Simulation summary

According to HSE06, In2Al4N5P (space group P3m1) has a bulk modulus of 153 GPa.
According to HISS, Al$_3$Ga$_4$N$_7$ (space group R3m, rhombohedral) has a theoretical lowest direct band-gap energy E$_{dir}$ of 4.600 eV and a direction-averaged hole mass m$_h$ (harmonic mean) of 0.677 m0.
At the PBEsol level, Ga2Al3Sb3As2 (space group Imm2) shows a bulk modulus of 59 GPa.
When Mg0.25Zn0.75O (alloy, wurtzite, P63mc) is measured, the band gap is 3.8 eV (film, 300 K, optical absorption). According to HSE06, MgZn3O4 (space group Amm2) has a theoretical band gap of 3.06 eV.
At the HSE06 level, NbP4 (space group C2/c) (on the lattice of MoP4) shows a theoretical band gap of 0.00 eV.
At the r2SCAN level, MgCdZn2S4 (space group I-42m) (+1.5% uniaxial strain along [110]) shows a cell length a of 5.594 angstrom, a c lattice constant of 11.15 angstrom, a crystal density of 3.768 g/cm³, a nearest-neighbor distance averaged over all atoms of 2.389 angstrom, a min. Zn–1NN distance of 2.355 angstrom and a maximum first-shell Zn–neighbour separation r$_{max}$ of 2.364 angstrom.
According to LDA, Ag2GaBSe3S (space group P1) has a formation energy per atom of -0.30 eV per atom.
According to HSE06+D3(BJ), VMoS$_2$Se$_2$ (space group P$\bar{6}$m2, hexagonal) has a theoretical band gap of 0.00 eV.
According to PET-OMat-S (machine-learned potential), HgSnCd$_2$S$_2$Te$_2$ (space group Cm, monoclinic) has a Voigt–Reuss–Hill shear modulus of 6.27 GPa, a Young's modulus (Voigt–Reuss–Hill average) of 17.55 GPa, a highest Γ-point phonon frequency of the simulation cell of 249.1 cm^-1, a Poisson's ratio from the Hill-averaged bulk and shear moduli of 0.398, an isotropic aggregate V$_P$ of 2.605 km/s and a polycrystalline transverse sound velocity of 1.072 km/s.
According to r2SCAN, Ir$_3$Cr (space group P2/m, monoclinic) (remark: not the ground state) has a near-Fermi-level density of states (DOS, window half-width ≈ 0.4 eV) of 0.844 states/eV per atom, a highest Γ-point phonon frequency of the simulation cell of 272.3 cm^-1 and a maximum local spin moment of 2.510 μ_B.
At the r2SCAN level, Ag2HgSnS2Se2 (space group Fmm2) (-2.4% biaxial strain in the (001) plane) shows a lowest ω$_{opt}$(Γ) (< 0 if imaginary) of 14.30 cm^-1.
At the PET-OMAD-S (machine-learned potential) level, ordered SiSe$_{1.5}$S$_{0.5}$ (space group C2, monoclinic) shows a Voigt–Reuss–Hill shear modulus of 13.46 GPa, a Young's modulus (Voigt–Reuss–Hill average) of 33.47 GPa, a highest Γ-point phonon frequency of the simulation cell of 495.6 cm^-1, an excess enthalpy over a mechanical mixture of I$\bar{4}$2d SiS$_2$ and I$\bar{4}$2d SiSe$_2$ of 4.697 meV per atom, a Poisson's ratio from the Hill-averaged bulk and shear moduli of 0.243 and an isotropic aggregate V$_P$ of 3.285 km/s.
Measurements on Li2SiS3 (Cmc21) find a = 11.664, b = 6.735, c = 5.926 Å (300 K, powder X-ray diffraction, on the paper's own axes). Measurements on Li2SiS3 (equilibrium orthorhombic, Cmc21) at ambient pressure find a density of 1.97 g/cm³ (calculated from lattice parameters). According to r2SCAN, Li$_2$SiS$_3$ (space group Cmc2$_1$, orthorhombic) (P = 6 GPa) has a cell length a of 11.16 angstrom, a c lattice constant of 5.782 angstrom, a crystal density of 2.196 g/cm³, a nearest-neighbor distance averaged over all atoms of 2.153 angstrom, a min. Li–1NN distance of 2.303 angstrom and a maximum first-shell Li–neighbour separation r$_{max}$ of 2.369 angstrom.
At the LDA level, PdRb$_2$F$_5$ (space group P4/mmm, tetragonal) (P = 7.5 GPa) shows a near-Fermi-level density of states (DOS, window half-width ≈ 0.2 eV) of 0.061 states/eV per atom.
According to LDA, TiHfN$_2$S (space group I4mm, tetragonal) (biaxially strained by +0.5% in the (001) plane) (remark: without LO-TO splitting) has a maximum zone-center phonon frequency (no LO-TO splitting) of 678 cm^-1.
At the N12 level, Pd$_2$Mg$_2$Ca (space group I4/mmm, tetragonal) shows a near-Fermi-level density of states (DOS, window half-width ≈ 0.4 eV) of 0.382 states/eV per atom.
According to PBEsol, Ag3RhCu6 (space group Pm) has a near-Fermi-level density of states (DOS, window half-width ≈ 0.4 eV) of 0.429 states/eV per atom, a spin polarization P close to the Fermi level of -2.38 %, a highest Γ-point phonon frequency of the simulation cell of 256.9 cm^-1, a maximum local spin moment of 0.176 μ_B and an excess enthalpy over a mechanical mixture of R$\bar{3}$m Rh$_2$Cu$_3$ and R$\bar{3}$m Ag$_2$Cu$_3$ of 42.32 meV per atom.
At the PBEsol level, ordered Hf$_{0.75}$Ti$_{0.25}$Ir (space group Imm2, orthorhombic) shows a formation energy per atom of -0.85 eV per atom.
According to PBEsol, SnAg$_2$MgTe$_4$ (space group I$\bar{4}$, tetragonal) (uniaxial strain ∥ [100]: +2.4%) has a strain-induced change in total energy of 1.311 meV per atom and a longitudinal stress in uniaxial tension (+) or compression (−) of 0.551 GPa.
According to r2SCAN, CuNa$_4$I$_5$ (space group Immm, orthorhombic) has a formation energy per atom of -1.27 eV per atom.
According to vdW-DF-cx, MoO2I2 (space group C2/c) (at 2 GPa) has a V/N of 23.0 Å^3/atom.
According to PBEsol, Cd5MgS6 (space group C2/m) has a V/N of 19.3 Å^3/atom.
According to r²SCAN+D3(BJ), TiZrHfSe$_6$ (space group P312, trigonal) (remark: without LO-TO splitting) has a maximum zone-center phonon frequency (no LO-TO splitting) of 261 cm^-1.
According to vdW-DF-cx, Sr2ZnAs2 (space group P3m1) has a lowest ω$_{opt}$(Γ) (< 0 if imaginary) of 61.65 cm^-1.